First-principles data

## Sn₂WMoS₈ [P3m1]
LDA results
589 nm reflectivity: 41.18 %
refractive index at 589 nm: 4.209
optical extinction coefficient at a wavelength of 589 nm: 1.220
refractive index at 193 nm: 2.040
optical extinction coefficient at a wavelength of 193 nm: 2.686

## LaMnTiSi₂ [I-4m2]
MACE-MPA-0 (machine-learned potential) results
softest optical mode frequency at q = 0 (negative if unstable): 128.4 cm⁻¹

## S [C222₁]
r2SCAN+D3(BJ) results
remark: doubtful: it relaxed to a cell whose proportions differ from the given one's by over 8%
cell volume per atom: 25 A^3/atom
measured: S (Fddd): volume 25.76 Å³/atom (298 K, diffraction)

## C10H2Cl2O2S2 [P21/c], at 8 GPa
HSE06+D3(BJ) results
calculated lowest direct bandgap: 0.779 eV

## Rb₃MnCl₅ [I4/mcm]
HSE06 results
magnetic moment per atom: 0.6 μ_B/atom

## Ba₂ReNiO₆ [Fm-3m]
PBEsol results
cell volume per atom: 13 A^3/atom

## BaTiSe₃ [P3m1]
PBEsol results
remark: doubtful
mean clamped-ion dielectric constant: 15.68
long-wavelength refractive index n∞ averaged over polarisation directions: 3.959
measured: BaTiSe3 (P31c): refractive index 4.1 (along c, polarised FTIR with ellipsometry)

## ZnO [R3m], -3% isotropic strain within the (10-10) plane
PBEsol+D3 results
hole eff. mass (directional harmonic avg.): 0.437 mₑ
measured: unstrained ZnO (wurtzite, P63mc): hole mass 0.59 m_e (single value)